Computed values

Formula & Space group & Case & Method & Remark & Result & experimental value \\
\hline
Tl$_2$Y$_2$S$_3$O & #6 & +2% equibiaxial strain in (001) & r²SCAN+rVV10 & - & mean electron mass 0.65 electron masses & - \\
CsCl-type MnV & - & - & DFT (PBEsol) & - & volume 11.4 Å³ per atom & volume 12.19 Å³/atom (diffraction) \\
Hg$_2$AsI & #156 & - & PW91 & - & volume 31.2 Å³ per atom & - \\
ordered Sr$_{0.5}$Ca$_{0.5}$O & #166 & - & HSE06@PBE & - & theoretical smallest direct gap 5.397 eV & - \\
PbTi$_2$HfS$_6$ & #123 & - & DFT (r2SCAN) & doubtful: it includes the strain energy of another functional's geometry & energy of formation -0.86 eV per atom & - \\
W$_4$Ag & #87 & - & EAM (force field) & without LO-TO splitting & top optical phonon 214 cm⁻¹ & - \\
3C-barium ruthenium trioxide & - & - & DFT (PBEsol) & - & net moment 0.23 μB per atom & saturation moment per atom 0.16 μB (3C cubic perovskite) \\
ZrCuSi$_2$ & #129 & -3% equibiaxial strain in (001) & PW91 & - & density of states within about 0.2 eV of the Fermi level 0.347 states/eV per atom & - \\